Task: estimate the HSE06 result for monoclinic bismuth oxide.
Answer: volume 17.1 Å³/atom
When it is measured, the volume is 16.51 Å³/atom (diffraction).

Q: What does r2SCAN give for KC₃ON₄H (space group No. 14)?
A: The volume is 11.8 Å³/atom.